Calculated properties

Ti6In2O (C2/m), (001) surface plane; r²SCAN; DFT-r2SCAN adsorption energy of atomic hydrogen: -1.33 eV
CdZn3Te4 (P-43m), (110) surface plane, atoms: as cut; band alignment in G0W0 (on r2SCAN's bands); G0W0 ionization potential: 5.93 eV; E_vac − E_CBM (G_0W_0): 3.65 eV
DyIr2Si2 (I4/mmm), (001) surface plane; RPA, on RPBE's structures; E_ads(H) from the RPA: -0.27 eV
pyrochlore yttrium dititanate; DD-r2SCANH with spin-orbit coupling; calculated bandgap: 4.96 eV
CrF3 (R-3c), start: r²SCAN; G0W0 from r2SCAN; r2SCAN+G0W0 band gap: 5.93 eV; minimum direct quasiparticle gap within a single spin channel (G_0W_0, r²SCAN starting point): 5.95 eV; energy separation between spin-up and spin-down conduction band edges from one-shot GW on r2SCAN: 0.00 eV; spin splitting ΔE_VBM (G₀W₀/r²SCAN): 0.00 eV
GaZr7N8 (Fm-3m); r²SCAN; bulk elastic modulus: 250 GPa
β-chromium(III) arsenate; r2SCAN+rVV10; theoretical density: 4.79 g/cc; formation energy with respect to competing phases: 45 meV per atom; cohesive energy of the solid: 4.83 eV/atom
Pb7Bi (Fm-3m); r2SCAN+rVV10; volume: 30.6 A^3/atom
chalcopyrite lithium gallium ditelluride; r²SCAN; calculated bandgap: 2.06 eV [observed: band gap = 2.41 eV (chalcopyrite, single crystal, 298 K)]
Cu3Co3Te2O12 (R-3); r2SCAN+U; bulk elastic modulus: 163 GPa
V64ZnAl31C32 (P-6m2); r²SCAN; theoretical density: 4.99 g/cc; formation energy with respect to competing phases: 0 meV per atom; cohesive energy of the solid: 5.71 eV/atom; DOS(E_F): 0.57 per eV per atom
BaCu9Sn4 (I4/mcm); r²SCAN; average formation energy E_f for a vacancy set: 0.77 eV
Fe5Co (Cmmm), (010) surface; RPBE; RPBE E_ads(N2, molecular): -0.37 eV
Zr3NbC4 (R-3m); PBEsol; G-modulus: 187 GPa; Young's modulus E: 451 GPa
Ti3Co4Zn (R-3m), (11-20) surface plane; RPBE (remark: on (11−20), next to Co and Ti); DFT-RPBE N2 dissociation barrier relative to the adsorbed molecule: 0.55 eV; RPBE dissociative adsorption energy of N2 (adjacent fragments): -2.76 eV
Zr5Al3C (P63/mcm), interstitial Ni; r²SCAN; binding energy of a single interstitial Ni atom: -0.40 eV; ΔV_rel(Ni_i): 11.2 Å^3; difference in total cell magnetic moment (with minus without one interstitial Ni atom): 0.00 Bohr magnetons
Cu2Al2SeS3 (C2); HSE06; volume: 19.4 A^3/atom
Sc3SnO (Cmcm); r2SCAN+rVV10; bulk elastic modulus: 107 GPa
Hg4Te3S (I-42m); r2SCAN+rVV10; volume: 32.3 A^3/atom
LaPdAs (P63/mmc); r²SCAN; formation enthalpy: -1.40 eV/atom
TaMoN (P4/nmm), Cu at infinite dilution; r²SCAN; copper heat of solution: 1.09 eV; solution enthalpy ΔH_sol of Cu at the solid solubility limit: 1.09 eV; ΔV_rel(Cu): 0.0 Å^3; change in heat of solution ΔH_sol on going from the elemental reference to saturation: 0.00 eV
MgHgZn2S4 (I-42m); HSE06; calculated E_g^dir: 2.69 eV
BaLa2ZnO5 (I4/mcm); DD-r2SCANH with spin-orbit coupling; calculated bandgap: 5.46 eV [observed: optical gap = 4.7 eV (roughly, from a Tauc plot for an indirect gap, at an unstated temperature, by diffuse reflectance, on a powder)]
InGaTe3 (Cc), (010) surface plane; r²SCAN; surface energy γ: 0.29 J/m²
YSc2N3 (P-3m1), interstitial Li; a hydrogen-like model (on r2SCAN's band mass) (remark: a hydrogen-like estimate); donor ionization energy: 0.00 eV; trap depth of the deepest defect level, relative to the nearest band edge: 0.00 eV
chalcopyrite magnesium silicon diphosphide; r²SCAN; theoretical density: 2.28 g/cc; formation energy with respect to competing phases: -77 meV per atom; cohesive energy of the solid: 3.81 eV/atom [observed: density = 2.296 g/cm³ (chalcopyrite, X-ray)]
Dy2NiSi2 (C2/m); r2SCAN+rVV10 (remark: 4f moments left out; the magnetic order is undecided); net spin moment: 0.12 μ_B/atom
Er2Os (Pnma); r²SCAN; formation enthalpy: -0.32 eV/atom
Nb2Ge (Pnma); r²SCAN; volume: 17.1 A^3/atom
Li3Ag3Sn (R3m); r2SCAN+rVV10; theoretical density: 6.63 g/cc; formation energy with respect to competing phases: 67 meV per atom; cohesive energy of the solid: 2.74 eV/atom; DOS(E_F): 0.27 per eV per atom
Heusler YPd2Pb; r²SCAN; net spin moment: 0.00 μ_B/atom
TcAl4 (Cm), (021) surface plane; r²SCAN; surface energy γ: 1.52 J/m²